DFT results

LiCaFeAs2 in P4/nmm was studied in PBEsol (remark: the magnetic order is undecided), where its net moment equals 0.00 μB/atom.
Within PBEsol, tetragonal LuCdIn2 in P4/mmm is found to have a resistivity at 300 K of a square wire 8 nm wide of 24.4 μΩ cm.
cubic PaHfMo2 in Fm-3m was studied in PBEsol, fully quasi-harmonic, where its mean linear thermal expansion at 300 K in the full quasi-harmonic approximation by PBEsol equals 9.6 10⁻⁶/K.
Within r²SCAN, averaged at 300 K, CaGa2SiO6 in P21/c is found to have a mean hole mass of 5.12 mₑ.
orthorhombic Rb2Zn3SiP4 in C222 was studied in DD-r²SCANH with spin-orbit coupling, where its excess of the least direct gap over the band gap by DD-r2SCANH equals 0.02 eV.
Na2(BF4)(BH4) in P1 was studied in HSE06, where its calculated least direct gap equals 7.99 eV.
Within r2SCAN, orthorhombic PbLaLuS4 in Pnma is found to have a volume of 24.9 Å³/atom.
Within r²SCAN+rVV10, orthorhombic molybdenum trioxide in Pmc21 is found to have a static permittivity of 77.8. Measurements on MoO3 (Pnma) find a static permittivity of 35 (298 K).
tetragonal zinc selenate in I-4 was studied in r2SCAN, where its net moment equals 0.00 μB/atom.
Within HSE06, CsBrClF in Cm is found to have a calculated band gap of 4.19 eV.
orthorhombic KNa2(BF4)3 in C222 was studied in r²SCAN+rVV10, where its net moment equals 0.00 μB/atom.
hexagonal TiCuSn in P63mc (element: Cu) was studied in r²SCAN+rVV10, where its field gradient Vzz at Cu equals -0.57 10²¹ V/m², its asymmetry η of the gradient at Cu equals 0.00, its quadrupole coupling of ⁶³Cu equals 3.02 MHz and its quadrupole resonance frequency of ⁶³Cu equals 1.51 MHz.
Within GW (G0W0@r²SCAN), tetragonal Bi2OS2 in P4/nmm (start: r²SCAN) is found to have a calculated band gap of 1.35 eV. Experiment gives it a band gap of 0.99 eV (tetragonal layered, CeOBiS2 type, powder, diffuse reflectance).
K3Ti2O4F3 in Fmm2 was studied in HSE06, where its calculated band gap equals 3.44 eV.
Within r2SCAN, LuPd2Pt in P4/mmm is found to have a phonon-limited resistivity at 300 K along the best direction in r2SCAN of 7.50 μΩ cm, a ratio of the highest to the lowest resistivity by direction in r2SCAN of 1.4, a phonon-limited resistivity at 77 K by Ziman's formula in r2SCAN of 1.77 μΩ cm, a rise of the phonon-limited resistivity with temperature at 300 K in r2SCAN of 0.35 % per K, a Drude lifetime of the electrons at 300 K of 19.9 fs and a plasma energy in r2SCAN of 5.15 eV.
Within PBEsol, for the best-conducting or the mean polarisation, orthorhombic Dy2ZrS4 in Cmmm (wavelength: 555, thickness: 200) is found to have an energy of the lowest plasmon for the best-conducting or the mean polarisation of 1.72 eV.